First-principles data

[DFT-r2SCAN] manganese titanate (space group Pnma): formation energy per atom = -2.77 eV atom⁻¹; vs experimental value: MnTiO3 (R-3): formation enthalpy -1358.5 kJ/mol (298 K)
[r²SCAN+U] V5O12 (space group P21/c): calculated band-gap energy = 0.71 eV
[the RPA on formation and cohesion (on r²SCAN's orbitals)] Cs2S3 (space group Cmc21): RPA formation energy = -1.03 eV atom⁻¹
[DFT-HSE06] intermetallic RuSn (space group P2_13): calculated band-gap energy = 0.42 eV
[DFT-r2SCAN] L10 FeNi (space group P4/mmm), (001) surface: surface energy per unit area = 2.64 J m-2
[DFT-HSE06] Ag2In2GeS6 (space group Cc): calculated band-gap energy = 2.07 eV; vs experimental value: band gap 1.96 eV (monoclinic)
[DFT-r2SCAN] CaBe2Ge2-type LaNi2As2: calculated band-gap energy = 0.00 eV
[DFT-r2SCAN] Ca4NiCo3Si8O24 (space group P1): maximum local magnetic moment = 2.59 μB, saturation magnetization = 0.00 T, energy of the lowest non-ferromagnetic order relative to the ferromagnetic state = -3 meV per magnetic atom
[DFT-r2SCAN] Al11O15N (space group P1): ρ_calc = 3.69 g/cc, energy relative to competing phases = 53 meV/atom, cohesive energy (E_coh) = 6.35 eV atom⁻¹
[DFT-r2SCAN] intermetallic FeCo (space group Fd-3m): formation energy per atom = -0.10 eV atom⁻¹
[DFT-HSE06] ZnBeTe2 (space group I-42d): calculated band-gap energy = 2.81 eV
[DFT-r2SCAN] lithium nickel oxide (space group C2/m), (10-1) surface plane: surface energy per unit area = 0.84 J m-2
[DFT-HSE06] aluminum titanium niobium oxide (AlTiNbO6) (space group P4_2nm): calculated min. direct gap = 3.49 eV
[DFT-PBEsol] tantalum monoboride (space group Cmcm), (131) surface plane: workfunction = 3.80 eV; vs experimental value: TaB (Cmcm): work function 2.89 eV
[r²SCAN+rVV10] intermetallic Li2PdGa (space group F-43m): B_0 = 78 GPa
[DFT-r2SCAN] titanium sulfide (Ti5S8) (space group C2/m): shear modulus = 53 GPa, modulus of elasticity = 127 GPa
[DFT-r2SCAN] tetragonal strontium tungstate: shear modulus = 36 GPa, modulus of elasticity = 92 GPa
[DFT-r2SCAN] Mn3Pd7 (space group C2/m): maximum local magnetic moment = 4.20 μB, saturation magnetization = 0.00 T, Fermi-level spin polarization magnitude = 0.00 %, energy of the lowest non-ferromagnetic order relative to the ferromagnetic state = -46 meV per magnetic atom
[rev-vdW-DF2] 1T-ZrTe2 (space group P-3m1): formation energy per atom = -0.90 eV atom⁻¹; vs experimental value: formation enthalpy -294.1 kJ/mol (powder, 298.15 K, fluorine combustion calorimetry)
[r²SCAN+rVV10] hafnium zirconium nitride (Hf2ZrN4) (space group Cmcm), (023) surface plane: surface energy per unit area = 2.02 J m-2
[DFT-r2SCAN] MgAl2SiN4 (space group I-42m): ρ_calc = 3.21 g/cc, energy relative to competing phases = 43 meV/atom, cohesive energy (E_coh) = 5.55 eV atom⁻¹
[DFT-r2SCAN] strontium calcium molybdenum oxide (Sr2CaMoO6) (space group P2_1/c), (010) surface plane: surface energy per unit area = 1.07 J m-2
[DFT-r2SCAN] sodium nickel arsenide (NaNi4As12) (space group Im-3): ρ_calc = 6.49 g/cc, energy relative to competing phases = 45 meV/atom, cohesive energy (E_coh) = 3.40 eV atom⁻¹, N(E_F) = 0.68 per eV per atom
[DFT-HSE06] Mg2BN2Br (space group R-3m): calculated band-gap energy = 4.02 eV
[DFT-r2SCAN] sodium phosphide (Na2P) (space group C2/m): average volume per atom = 22.1 A^3/atom
[DFT-r2SCAN] scandium selenide (ScSe5) (space group Cmcm): ρ_calc = 4.52 g/cc, energy relative to competing phases = 130 meV/atom, cohesive energy (E_coh) = 3.47 eV atom⁻¹, N(E_F) = 0.23 per eV per atom
[DFT-r2SCAN] Sr2GdRuO6 (space group P21/c): formation energy per atom = -2.70 eV atom⁻¹
[DFT-r2SCAN] strontium copper oxide (Sr5Cu2O8) (space group I4/mmm), (211) surface plane: surface energy per unit area = 1.07 J m-2
[r²SCAN+rVV10] Mn3Ni5 (space group Cmmm): average volume per atom = 11.3 A^3/atom
[r²SCAN+DMFT at 600 K with a fixed double counting, paramagnetic] VWC (space group P3m1), double counting: fixed, bands: r2scan, kelvin: 600: band gap of the paramagnetic state from DMFT = 0.0 eV, DMFT mass enhancement = 1.10, long-lived local magnetic moment (DMFT) = 0.10 μB, instantaneous local moment (DFT+DMFT) = 1.744 μB
[PBEsol+DMFT at 600 K with a fixed double counting, paramagnetic] tantalum niobium carbide (TaNb2C2) (space group R-3m): band gap of the paramagnetic state from DMFT = 0.0 eV, DMFT mass enhancement = 1.06, electronic specific heat coefficient γ per formula unit from dynamical mean-field theory = 4.3 mJ/(mol K²), instantaneous local moment (DFT+DMFT) = 1.679 μB, long-lived local magnetic moment (DMFT) = 0.08 μB
[DFT-r2SCAN] intermetallic RbBi2 (space group Fd-3m), (311) surface plane (remark: perhaps lowered by a distortion): surface energy per unit area = 0.21 J m-2